First-principles data

Ga3AlN3As in P3m1 by GGA-PBEsol → atomic volume 13.6 Å³ per atom
Cr2As in P4/nmm by MACE-MPA-0 (machine-learned potential) → atomic volume 13.2 Å³ per atom [expt.: volume 13.64 Å³/atom (diffraction)]
hexagonal InAlO3 in P6_3/mmc, No. 194, at 4.5 GPa by GGA-PBEsol → static dielectric constant 9.9
TeO3 in R-3c by GGA-PBE (remark: doubtful) → length of lattice vector a 5.050 Å, lattice parameter c 13.23 Å, average nearest-neighbour interatomic distance 1.952 Å [expt.: a = 4.9, c = 13.02 Å (powder X-ray diffraction)]